DFT results

[r2SCAN] nickel disilicide (Fm-3m), pressure: 6 GPa: volume = 12.6 Å³ per atom; vs experimental value: NiSi2 (Fm-3m) at ambient pressure: volume = 13.17 Å³/atom (diffraction)
[PET-OMAD-S (machine-learned potential)] B2 rhodium aluminide, pressure: 3 GPa: bulk modulus = 204 GPa
[r²SCAN+D3(BJ)] Nowotny–Juza lithium zinc phosphide, [001] axis strained by -1.5%, remaining dimensions unchanged: energy relative to the unstrained cell = 1.809 meV/atom, uniaxial stress, positive in tension = -2.238 GPa
[PBE0@PBE] CdPdF6 (R-3), using the CdSnF6 cell parameters: calculated smallest direct gap = 4.540 eV
[PBEsol] hcp Re (P63/mmc), +2.4% biaxial strain in the (0001) plane, other dimensions held (remark: doubtful): mean Fermi velocity = 4.543 10⁵ m/s
[PBE] ordered Na0.25Li0.75Br (Pm-3m): static dielectric constant = 37.8
[PBE] HfVWC2 (R3m): density of states within about 0.2 eV of the Fermi level = 0.334 states/eV per atom
[HSE06@PBE] K4BeAs2 (R-3m): calculated smallest direct gap = 1.616 eV
[PBEsol] NbTiN2 (P4/nmm): volume = 9.9 Å³ per atom
[PBE] YScInN3 (I4mm): electron effective mass = 0.30 electron masses
[PBEsol] CdS (Cmc21): hole mass (harmonic mean over directions) = 0.317 m_e, shear modulus (Hill average) = 17.09 GPa, Young's modulus (Hill average) = 46.93 GPa, Poisson's ratio (Hill average) = 0.373, longitudinal speed of sound in a polycrystal = 4.180 km/s, transverse speed of sound in a polycrystal = 1.880 km/s; vs experimental value: CdS (P63mc): shear modulus = 15 GPa, transverse speed of sound = 1.8 km/s (300 K); CdS (hexagonal, P63mc): Young's modulus = 42 GPa (polycrystal, 293 K), Poisson's ratio = 0.38 (polycrystal, 293 K); CdS (hexagonal, point group 6mm, P63mc): longitudinal speed of sound = 4.5 km/s (single crystal, extensional mode); CdS (phase not stated): hole mass = 0.8 m_e (weighted average)
[PET-OMAD-S (machine-learned potential)] BeCdZnTe3 (P3m1): bulk modulus = 47 GPa
[HSE06] tetragonal lead titanium oxide (P4mm), pressure: 12 GPa: calculated band gap = 2.66 eV
[PBEsol] TiAgPt2 (P-6m2): volume = 15.5 Å³ per atom
[PBEsol] hexagonal close-packed yttrium, (0001) plane strained biaxially by +1%: resistivity times mean free path, ρλ (in the basal plane) = 14.60 10⁻¹⁶ Ω m², resistivity times mean free path, ρλ (along c) = 6.211 10⁻¹⁶ Ω m², energy relative to the unstrained cell = 1.604 meV/atom, mean in-plane stress, positive in tension = 0.843 GPa
[AM05] ordered Sc0.25Al0.5Ga0.25N (R-3m): hole mass (harmonic mean over directions) = 0.679 m_e